{"compound": "monoclinic Rb2Fe3O4 (rubidium iron oxide)", "space_group": "C2/c", "method": "DFT (r2SCAN)", "net spin moment [μB per atom]": 0.00}
{"compound": "tetragonal intermetallic Fe6PtCo", "space_group": "P4/mmm", "system": "-1.5% biaxial strain in the (110) plane", "method": "MS2", "net spin moment [μB per atom]": 2.33}
{"compound": "trigonal H2FeO2", "space_group": "P-3m1", "method": "rVV10", "net spin moment [μB per atom]": 0.80}
{"compound": "trigonal intermetallic CoCu", "space_group": "P-3m1", "method": "DFT (PBE)", "net spin moment [μB per atom]": 0.80}
{"compound": "trigonal CuCo5O6 (copper cobalt oxide)", "space_group": "P3m1", "system": "at 8 GPa", "method": "DFT (PBE)", "net spin moment [μB per atom]": 1.17}
{"compound": "monoclinic Fe2Ta4S5Se5", "space_group": "Cm", "system": "spins alternating (001) planes", "method": "PBE+D3(BJ)", "net spin moment [μB per atom]": 0.00}
{"compound": "tetragonal KLaRu2O6 (potassium lanthanum ruthenium oxide)", "space_group": "P4/mmm", "system": "-2% biaxial strain in the (100) plane", "method": "DFT (PBEsol)", "remark": "doubtful", "net spin moment [μB per atom]": 0.00}
{"compound": "rhombohedral CrTiCN", "space_group": "R3m", "method": "DFT (PBEsol)", "remark": "doubtful", "net spin moment [μB per atom]": 0.45}
{"compound": "CdCl2-type NiCl2", "system": "+1% biaxial strain in the (0001) plane", "method": "r²SCAN+rVV10", "net spin moment [μB per atom]": 0.67}
{"compound": "rhombohedral Cr2Te3 (chromium telluride)", "space_group": "R-3", "method": "DFT (PBEsol)", "net spin moment [μB per atom]": 1.21, "lab value": "CrTe1.5 (alloy, P-31c): saturation moment per atom = 0.72 μB (5 K, magnetisation isotherm)"}
{"compound": "monoclinic LiGdGe2O6", "space_group": "C2/c", "method": "PBE+U", "net spin moment [μB per atom]": 0.70}
{"compound": "orthorhombic BiVN2Br2", "space_group": "Amm2", "method": "PBE+D3(BJ)", "net spin moment [μB per atom]": 0.00}
{"compound": "hexagonal WMo2ReSe8 (tungsten molybdenum rhenium selenide)", "space_group": "P-6m2", "system": "+2% biaxial strain in the (0001) plane, other dimensions held", "method": "PBE+D3(BJ)", "net spin moment [μB per atom]": 0.04}
{"compound": "tetragonal Sr4Ti2CrO10 (strontium titanium chromium oxide)", "space_group": "I4/mmm", "method": "PBE+U", "net spin moment [μB per atom]": 0.12}
{"compound": "FeCr2O4", "space_group": "Fd-3m", "system": "+2% biaxial strain in the (001) plane", "method": "DFT (PBEsol)", "net spin moment [μB per atom]": 0.29, "lab value": "unstrained FeCr2O4 (spinel, Fd-3m): saturation moment per atom = 0.12 μB (4 K)"}
{"compound": "Pb2FeTaO6", "space_group": "P4/mmm", "system": "+1.8% shear strain between [110] and [001]", "method": "PBE+U", "remark": "not the ground state", "net spin moment [μB per atom]": 0.50}
{"compound": "cubic intermetallic MnFePt6", "space_group": "Fm-3m", "system": "on the lattice of MnFeNi6", "method": "DFT (PBEsol)", "net spin moment [μB per atom]": 0.92}
{"compound": "cubic NiHgF3 (nickel mercury fluoride)", "space_group": "Pm-3m", "system": "spins alternating (111) planes", "method": "DFT (PBEsol)", "net spin moment [μB per atom]": 0.00}
{"compound": "tetragonal Cu2FeGeS4", "space_group": "I-42m", "method": "revPBE", "net spin moment [μB per atom]": 0.48}
{"compound": "VTe2", "system": "sheet", "method": "DFT (PBE)", "net spin moment [μB per atom]": 0.30}
{"compound": "trigonal MnCd4S5 (manganese cadmium sulfide)", "space_group": "P3m1", "method": "PBE0", "net spin moment [μB per atom]": 0.50}
{"compound": "Heusler Co2MnSi", "system": "+4.5% shear strain between [110] and [001]", "method": "DFT (PBEsol)", "net spin moment [μB per atom]": 1.25, "lab value": "unstrained Co2MnSi (Heusler L2_1, Fm-3m): saturation moment per atom = 1.25 μB (low temperature magnetometry)"}
{"compound": "monoclinic CrHfF7 (chromium hafnium fluoride)", "space_group": "P21", "method": "DFT (r2SCAN)", "net spin moment [μB per atom]": 0.33}
{"compound": "trigonal LiFeS2 (lithium iron sulfide)", "space_group": "P-3m1", "method": "DFT (PBE)", "net spin moment [μB per atom]": 0.25}